DFT results

compound, symmetry, case, functional, remark, result, experimental value
Zn2N, Pnnm, on the lattice of Co2N, DFT (PBEsol), -, density of states within about 0.2 eV of the Fermi energy 0.343 states/eV per atom, -
silver copper titanium sulfide Ag2Cu2TiS4, I-42m, -, PBE0, without LO-TO splitting, maximum zone-center phonon frequency (no LO-TO splitting) 428 cm⁻¹, -
titanium niobium silicide TiNbSi, P4/nmm, -, PET-OMat-S (machine-learned potential), doubtful: the cell is unstable against strain in DFT, compression modulus 150 GPa, -
Rh3CuIn4 intermetallic, P4/mmm, -, MS1, doubtful: it includes the strain energy of another functional's geometry, E_f -0.31 eV/atom, -
PdTe2Se3, Pm, -, DFT (LDA), -, atomic volume 23.5 Å^3/atom, -
Y2TiIn2 intermetallic, Immm, constrained to the Y2ScIn2 lattice, AM05, "doubtful: a missing or small moment may come from starting with too little spin, or none", magnetic moment 0.00 μB/atom, -
potassium platinum sulfide K2PtS2, Immm, -, DFT (r2SCAN), -, a-axis lattice constant 3.617 Å; b 7.106 Å; cell parameter along the c axis 9.402 Å; density 4.637 g/cm3; mean nearest-neighbour distance 2.728 Å; min. K–1NN distance 3.261 Å, "a = 3.59 Å (diffraction, on the paper's own axes)"
K3GeSe3, C2/m, "(010) biaxial strain, ε = -3.6%", DFT (r2SCAN), -, atomic volume 30.3 Å^3/atom, -
lanthanum gold sulfide LaAuS2, Pnnm, -, TPSSh, -, computed minimum vertical band gap 2.306 eV, -
LiH3SO, C2/m, -, DD-PBE0, -, computed band gap E_g 7.32 eV, -
molybdenum palladium silicide Mo4PdSi5, P4/mmm, constrained to the Ru4PdSi5 lattice, DFT (r2SCAN), -, mean nearest-neighbour distance 2.530 Å; ⟨d⟩ from the Mo site to its 8 NNs 2.538 Å, -
Cd5HgS4Se2, C2, -, HSE06+D3(BJ), -, E_f -0.64 eV/atom, -